formula; space group; functional; mean atomic volume [Å³/atom]; measured
Si18S35; P1; r²SCAN+rVV10; 22; -
NaCu3Hf2O6; C2/m; optB86b-vdW; 14; -
CuSe; P6_3mc; r2SCAN meta-GGA; 20; CuSe (P63/mmc): volume = 19.31 Å³/atom (diffraction)
NiZn5As4; P-42m; r2SCAN meta-GGA; 19; -
CsTaF6; R-3; r2SCAN meta-GGA; 18; -
Cs2RbTh6Ga14; P6/mmm; r²SCAN+rVV10; 28; -
CsNb3O6; R-3; r²SCAN+rVV10; 17; -
Ni3In2Sb; Cmcm; r2SCAN meta-GGA; 17; -
PdSe2O5; C2/c; r²SCAN+rVV10; 14; volume = 14.49 Å³/atom (193 K, diffraction)
La2Cu2Ge2NH; P-4m2; r2SCAN meta-GGA; 18; -
Ga4SbAsP2; Pmn2_1; r²SCAN+rVV10; 23; -
YFe2Si2; I4/mmm; r2SCAN meta-GGA; 16; -
CaSbAsO6; P312; r²SCAN+rVV10; 12; -
Li3Ga5N6; Cm; HSE06 hybrid DFT; 10; -
LiAgF6; R-3; r²SCAN+rVV10; 11; -
Mg2RhAgSb2; P-42m; r²SCAN+rVV10; 21; -